## AlIn₂N₄Y in Pm
r²SCAN results
computed smallest direct gap: 1.346 eV

## C₂Ni₃Ru₃Sc₂ in P4̄m2
GGA-PBE results
lowest optical phonon at the zone centre (negative if imaginary): 63.84 cm⁻¹

## AsBrV in Cmmm, at 2 GPa
GGA-PBEsol results
density of states within about 0.4 eV of the Fermi level: 0.606 states/eV per atom
largest spin moment on one atom: 1.465 μB

## gamma-cobalt orthosilicate, spins alternating (001) planes
GGA-PBE results
magnetic moment: 0.0 μB per atom

## Si2GeSn in P3m1, -0.75% uniaxial strain along [1-100]
PET-OMAD-S (machine-learned potential) results
lowest optical phonon at the zone centre (negative if imaginary): 44.86 cm⁻¹

## bismuth antimonide in Fm3̄m
r2SCAN+rVV10 results
remark: doubtful: it includes the strain energy of another functional's geometry
formation energy: 0.0 eV per atom

## Hf2TiS3Se3, sheet, on the lattice of Hf2ZrS3Se3
GGA-PBE results
electron affinity: 5.4 eV

## FePtNi2 in Pmma, +3% biaxial strain in the (100) plane, other dimensions held
LAK results
computed band gap: 0.0 eV

## AlP₂Sc in P3m1, at 4 GPa
GGA-PBE results
remark: without LO-TO splitting
highest zone-center phonon: 407 cm⁻¹

## Ba₆LiN₂Na in P6̄m2, +3% biaxial strain in the (0001) plane, other dimensions held
MACE-MPA-0 (machine-learned potential) results
energy relative to the unstrained cell: 5.220 meV/atom
mean in-plane stress, positive in tension: 0.611 GPa

## cubic germanium monosulfide in Fm3̄m
r²SCAN results
volume: 20 Å³ per atom
measured: GeS (Pnma): volume 20.48 Å³/atom (diffraction)

## GeSiO4 in C2221, +2.4% shear strain between [010] and [100]
GGA-PBE results
computed band gap: 4.1 eV

## CoCrF₆K in C2/c
PBE+U results
largest spin moment on one atom: 2.910 μB

## Pb3Ge8C in Pm
PBE+D3(BJ) results
density of states within about 0.4 eV of the Fermi level: 0.291 states/eV per atom

## indium monoselenide in Fm3̄m, on the lattice of InTe
GGA-PBE results
density of states within about 0.2 eV of the Fermi level: 0.652 states/eV per atom
mean Fermi velocity: 6.501 10⁵ m/s
elastic constant C11: 3.71 GPa
elastic constant C12: 25.03 GPa
elastic constant C44: 16.47 GPa

## GeBi4Te7 in P-3m1, +3.6% uniaxial strain along [11-20]
rev-vdW-DF2 results
lattice constant a: 4.403 Å
lattice constant c: 23.62 Å
density: 7.388 g/cm³
mean distance to the nearest neighbour: 3.081 Å
shortest distance from Te to its first shell of neighbours: 3.020 Å
longest distance from Te to its first shell of neighbours: 3.295 Å
measured: unstrained GeBi4Te7 (GeSb4Te7 type, trigonal, P-3m1): a = 4.36 Å; unstrained GeBi4Te7 (trigonal, P-3m1): density 7.638 g/cm³ (calculated from X-ray cell)

## AlGaIn₂O₆ in P6̄m2
DFT-LDA results
volume: 11 Å³ per atom

## ZrMoN2 in P-6m2, +1% biaxial strain in the (0001) plane, other dimensions held
GGA-PBE results
density of states within about 0.2 eV of the Fermi level: 0.540 states/eV per atom
mean Fermi velocity: 2.669 10⁵ m/s

## AlGaP₂ in R3m, -1.5% biaxial strain in the (11-20) plane
GGA-PBEsol results
energy relative to the unstrained cell: 5.168 meV/atom
mean in-plane stress, positive in tension: -2.746 GPa

## Co₂Cr₃NiO₈ in R3̄m
PBE+U results
largest spin moment on one atom: 2.880 μB

## CdO₈Sc₄Zn in F4̄3m, +1.5% shear strain between [110] and [001]
r²SCAN results
mean distance to the nearest neighbour: 2.085 Å
shortest distance from O to its first shell of neighbours: 2.051 Å
longest distance from O to its first shell of neighbours: 2.167 Å

## rock-salt chromium nitride
DFT-LDA results
remark: not the ground state
magnetic moment: 0.9 μB per atom

## CdNaP in P6₃mc
PBE+D3(BJ) results
remark: doubtful: the gap is so narrow that the bands may be inverted
electron effective mass: 0.04 electron masses

## CNbW in P3m1
PET-OMAD-S (machine-learned potential) results
shear modulus (Hill average): 97.19 GPa
Young's modulus (Hill average): 258.2 GPa
elastic constant C11: 407.5 GPa
elastic constant C12: 150.1 GPa
elastic constant C13: 178.6 GPa
elastic constant C33: 425.9 GPa

## zinc-blende GaN in F-43m, +2.4% biaxial strain in the (110) plane
GFN1-xTB (tight binding) results
volume: 13 Å³ per atom
measured: unstrained GaN (P63mc): volume 11.52 Å³/atom (diffraction)

## BiSbSe₃, freestanding sheet, -2% uniaxial strain along a shortest lattice vector
HSE06@PBE results
computed smallest direct gap: 1.484 eV

## SrCaRu2O6 in I-42m, -1.5% uniaxial strain along [100]
GGA-PBE results
lattice constant c: 8.029 Å
density: 5.885 g/cm³
mean distance to the nearest neighbour: 2.094 Å
shortest distance from Sr to its first shell of neighbours: 2.563 Å
longest distance from Sr to its first shell of neighbours: 2.765 Å
mean transverse strain: 0.487 %

## hafnium tetrachloride in P2/c
r²SCAN results
remark: doubtful: it includes the strain energy of another functional's geometry
formation energy: -2.1 eV per atom
measured: formation enthalpy -237 kcal/mol (298 K)

## AgLuO₁₂V₄ in P1̄
GGA-PBE results
computed band gap: 1.4 eV

## CaFe2O4-type CaCo₂O₄, -0.5% uniaxial strain along [100]
GGA-PBEsol results
energy relative to the unstrained cell: 0.245 meV/atom
uniaxial stress, positive in tension: -1.411 GPa

## ZrSi2O6 in C222, -4.5% biaxial strain in the (100) plane, other dimensions held
HSE06@PBE results
computed band gap: 6.7 eV

## Ge₂In₂STe₄ in Cm
DFT-LDA results
density of states within about 0.2 eV of the Fermi level: 0.349 states/eV per atom